* Ti2NiSi2 in P4/mbm: DFT (r2SCAN) E_f -0.76 eV atom⁻¹
* Ba16Co15TiO48 in P-1: r2SCAN+U E_f -2.04 eV atom⁻¹
* LuBiTe3 in R3m, neutral V_Te: r2SCAN+rVV10 ΔM_tot per vacancy 0.00 μ_B
* SrMg2In2 in I4/mmm: r2SCAN+rVV10 net magnetization 0.00 Bohr magnetons per atom
* Fe7Ga in I4/mmm, (100) surface, slab: large: DFT (r2SCAN) E_ads(F) from r2SCAN -1.38 eV
* Rb3Ta(O2)4 (rubidium tetraperoxotantalate) in I-42m: hybrid DFT (HSE06) calculated direct gap Eg^dir 5.62 eV
* BaAu4Zn6 in P-6m2, (0001) facet: DFT (r2SCAN) surface energy 0.87 J/m²
* Mn6AlGe in C2/m: DFT (r2SCAN) E_f -0.16 eV atom⁻¹
* RbGe3As3 in Pnma, (001) facet: DFT (r2SCAN) ionization potential 3.00 eV
* Ag4ZrIr3(SO4)8 in P-1: r2SCANh calculated bandgap energy 2.70 eV
* La2MgCo2 in P4/mbm, (100) facet: DFT (r2SCAN) work function φ 2.22 eV
* Cs2TiW3O12 in R-3m: hybrid DFT (HSE06) calculated bandgap energy 3.85 eV [lab value: CsTi0.5W1.5O6 (alloy, Fd-3m): band gap 3.5 eV (diffuse reflectance)]
* ordered Rb2LiGa0.125Al0.875H6 in C2/m: r2SCANh cell volume per atom 14.5 A^3/atom
* CuPt-ordered In0.5Ga0.5P in R3m: hybrid DFT (HSE06) calculated direct gap Eg^dir 1.49 eV [lab value: band gap 1.85 eV (CuPt-ordered, 298 K, ordered alloy, smallest gap observed)]
* bixbyite yttrium oxide, (111) facet: r2SCAN+U+rVV10 surface energy 1.23 J/m² [lab value: Y2O3 (cubic, Ia-3): mean surface energy 1.66 J/m² (surface enthalpy)]
* Mg17CdZn18Se18S18 in P3m1: r2SCANh cell volume per atom 22.8 A^3/atom